First-principles data

- NiRe2O8 in P-3m1: r2SCAN+rVV10 lattice constant a 5.643 Å, lattice constant c 5.979 Å; vs lab value: a = 5.669, c = 6.144 Å (trigonal)
- Ta2Pd4Au3 in C2/m: r²SCAN lattice constant a 8.902 Å, lattice constant b 3.930 Å, lattice constant c 8.628 Å, density 15.92 g/cm³, mean distance to the nearest neighbour 2.779 Å, β of the conventional cell 107.6 °
- Yb4Rh7Sb6 in Im-3m, Pb at the Sb position, 1 in 24: r²SCAN lattice constant a 8.725 Å, mean distance from the doped site to its 5 nearest neighbours 2.793 Å, change in volume per atom 0.212 %
- PdAgSb4 in P4/mmm: PBEsol lattice constant a 4.654 Å, lattice constant c 6.798 Å, density 7.909 g/cm³, mean distance to the nearest neighbour 2.853 Å, mean distance from Ag to its 8 nearest neighbours 2.927 Å
- corundum-type Ga2O3, B at the Ga position, 1 in 16: r²SCAN lattice constant a 4.946 Å, lattice constant c 13.58 Å, mean distance from the doped site to its 6 nearest neighbours 2.138 Å, change in volume per atom -0.536 %
- Ti2PtPdGa2 in P-6m2, Pb at the Ga position (next to 3 Pd, 2 Pt and 6 Ti), 1 in 12: r²SCAN lattice constant a 4.405 Å, lattice constant c 5.517 Å, mean distance from the doped site to its 11 nearest neighbours 2.872 Å, change in volume per atom 2.122 %
- BaSi in Pnma: PBEsol lattice constant a 9.211 Å, lattice constant b 4.070 Å, lattice constant c 6.357 Å, density 4.610 g/cm³, mean distance to the nearest neighbour 2.909 Å, shortest distance between two atoms 2.466 Å; vs lab value: BaSi (Cmcm): density = 4.433 g/cm³ (X-ray)
- ordered CdSe0.75Te0.25 in Pc, P at the Se position (site 1 of 3), 1 in 12: r²SCAN lattice constant a 8.431 Å, lattice constant b 7.658 Å, lattice constant c 8.413 Å, mean distance from the doped site to its 4 nearest neighbours 2.511 Å, change in volume per atom -0.887 %
- YPd5Te in P4/mmm, Gd at the Y position, 1 in 4: PBEsol lattice constant a 4.124 Å, lattice constant c 7.341 Å, mean distance from the doped site to its 12 nearest neighbours 2.891 Å, change in volume per atom 0.184 %
- high-temperature La2WO6: HSE06 lattice constant a 16.55 Å, lattice constant b 8.867 Å, lattice constant c 5.517 Å, density 6.863 g/cm³, mean distance to the nearest neighbour 2.018 Å, shortest distance between two atoms 1.761 Å; vs lab value: a = 16.555, b = 8.886, c = 5.521 Å (298 K, diffraction, on the paper's own axes)
- W4Mo3 in R3m: r²SCAN lattice constant a 4.472 Å, lattice constant c 19.15 Å
- ordered GaP0.125As0.875 in I-42m, In at the Ga position (next to 3 As and 1 P), 1 in 16: r²SCAN lattice constant a 5.672 Å, lattice constant c 22.63 Å, mean distance from the doped site to its 4 nearest neighbours 2.573 Å, change in volume per atom 1.492 %
- In2S in R-3m: PBEsol lattice constant a 3.837 Å, lattice constant c 34.09 Å
- Ti2VO5 in C2/c, Pb at the Ti position, 1 in 8: r²SCAN lattice constant a 10.25 Å, lattice constant b 5.104 Å, lattice constant c 7.099 Å, mean distance from the doped site to its 6 nearest neighbours 2.425 Å, change in volume per atom 3.761 %
- SrTeO4 in I41/a: r²SCAN lattice constant a 5.472 Å, lattice constant c 11.93 Å
- AuCu3Al2 in C2/c, Hg at the Au position, 1 in 8: r²SCAN lattice constant a 5.286 Å, lattice constant b 5.285 Å, lattice constant c 11.88 Å, mean distance from the doped site to its 12 nearest neighbours 2.721 Å, change in volume per atom 0.560 %